Computed values

ordered Ti0.75Zr0.25O2 (space group P-42m) / DFT-HSE06 / theoretical band-gap energy: 4.1 eV
LaYTa2O8 (space group P2), O_i (q = 0), 24 atoms/cell / DFT-PBEsol / maximum host-atom displacement: 0.751 Å
MgO (space group Fm-3m), (001) surface, 6.3 Å film / DFT-PBE / theoretical band-gap energy: 3.6 eV; vs observed: bulk MgO (Fm-3m): band gap 7.8 eV
ordered Hf0.5Ti0.5Ge (space group Amm2) / PET-MAD-S 1.6 (machine-learned potential) (remark: without LO-TO splitting) / highest-frequency Γ mode without LO–TO splitting: 270 1/cm
TaNb5N6 (space group R32) / SCAN / DOS near E_F (about ±0.4 eV): 0.092 states/eV per atom
ordered Sc0.6In0.4N (space group C2/m), V_In (q = 0), 30-atom supercell, referenced to the pure elements / DFT-PBEsol / energy of formation: 4.7 eV
ScTaRu2Si2 (space group Pmn2_1), Ru_Ta (q = 0), 24-atom supercell, referenced to the pure elements / DFT-r2SCAN (remark: doubtful: it includes the strain energy of another functional's geometry) / energy of formation: 0.9 eV
Ir7Pt (space group Cmmm), Co_Pt, substitution level 1/4 / DFT-PBEsol / DOS near E_F (about ±0.4 eV): 1.024 states/eV per atom / spin polarization around the Fermi energy: 0.01 % / net spin magnetisation per cell: 1.564 μ_B / largest local spin magnetic moment μ_spin: 1.315 μ_B
ordered Mg0.5Cd0.5S(110) surface (space group P4/mmm), 15.9 Å thin film / DFT-PBE / electron affinity: 4.5 eV
IrCuAl2 (space group P6_3mc) / PET-OMat-S (machine-learned potential) / incompressibility: 143 GPa
BaTiO3 (space group Amm2), neutral O vacancy (next to 2 Ti), 30-atom cell, from the pure elements / SevenNet-l3i5 (machine-learned potential) / energy of formation: 5.6 eV
ordered GaAs0.8Sb0.2(11-20) surface (space group R3m), 4.1 Å thin film / DFT-PBEsol / ionization potential (IP): 5.1 eV
Ba3SrTaNbO9 (space group P3m1) / DFT-PBEsol / cell volume per atom: 15 Å^3/atom
Nb2Mo4IrPt (space group Pm), neutral Nb vacancy (site 1 of 2), 32-atom cell / DFT-r2SCAN / average displacement of first-nearest-neighbor atoms away from the defect site: -0.057 Å / maximum host-atom displacement: 0.189 Å
Ta6SnPb (space group Pm-3) / DFT-PBE (remark: doubtful) / DOS near E_F (about ±0.4 eV): 0.883 states/eV per atom
ordered CoGe0.5Si0.5(100) surface (space group C2/m), 11.6 Å thin film / DFT-PBEsol / vacuum work function: 4.5 eV
TaS2, P_S in a sheet, substitution level 1/24 / DFT-PBE / vacuum work function: 5.2 eV
NiRu3Al4 (space group Im-3m), Co_Ni, substitution level 1/4 / DFT (LDA) (remark: doubtful: it includes the strain energy of another functional's geometry) / substitution energy: 0.4 eV
spinel MgGa2O4 (space group Fd-3m) / DFT (LDA) / formation energy from the elements: -2.5 eV per atom
TaIrSi (space group Pnma), Au_Ir, substitution level 1/8 / DFT-PBEsol / substitution energy: 2.1 eV
NbW(100) surface (space group Cmmm), 6.4 Å thin film / PET-MAD-S 1.6 (machine-learned potential) / surface energy γ: 3.4 J m⁻²
HfZrZn, (110) thin film, slab thickness of about 9 Å / RPBE / DOS near E_F (about ±0.2 eV): 1.048 states/eV per atom
Pt2STe, neutral Te vacancy in a sheet, 36-atom cell / WC (remark: doubtful) / vacuum work function: 4.5 eV
Hf3CN2 (space group P2/m) / DFT-PBE / DOS near E_F (about ±0.4 eV): 0.249 states/eV per atom
Cs2SnI6 (space group Fm-3m), (111) surface, 13.3 Å film / DFT-PBEsol / average nearest-neighbor distance ⟨d_NN⟩: 3.111 Å / separation of the film's two opposite outermost atomic planes: 9.978 Å / minimum distance between any two atoms: 2.857 Å
ZrTiSi2 (space group Pmn21), (100) surface, 7.5 Å film / DFT-PBE / DOS near E_F (about ±0.2 eV): 0.601 states/eV per atom
Mg2SiGeN4 (space group Pc) / mBJ / effective mass of electrons: 0.35 m₀
ordered MnSi0.5Ge0.5(100) surface (space group P2_1), 13.7 Å thin film / DFT-PBEsol / DOS near E_F (about ±0.2 eV): 0.625 states/eV per atom / spin polarization around the Fermi energy: -30.57 % / largest local spin magnetic moment μ_spin: 2.704 μ_B
MgV2O6(010) surface (space group C2/m), 6.9 Å thin film / DFT-r2SCAN / ionization potential (IP): 8.0 eV
GeSi4C4Sn (space group Cm), C_i (q = 0), 30-atom supercell, referenced to the pure elements / BLYP (remark: doubtful: it includes the strain energy of another functional's geometry) / energy of formation: 3.3 eV
rock-salt ZrC(001) surface, 14.0 Å thin film / DFT-PBEsol / vacuum work function: 4.1 eV; vs observed: ZrC (Fm-3m): work function 3.8 eV
GeBi2Te4, two-dimensional crystal, biaxially strained in-plane by +3% / r2SCAN+rVV10 (remark: doubtful) / ionization potential (IP): 4.9 eV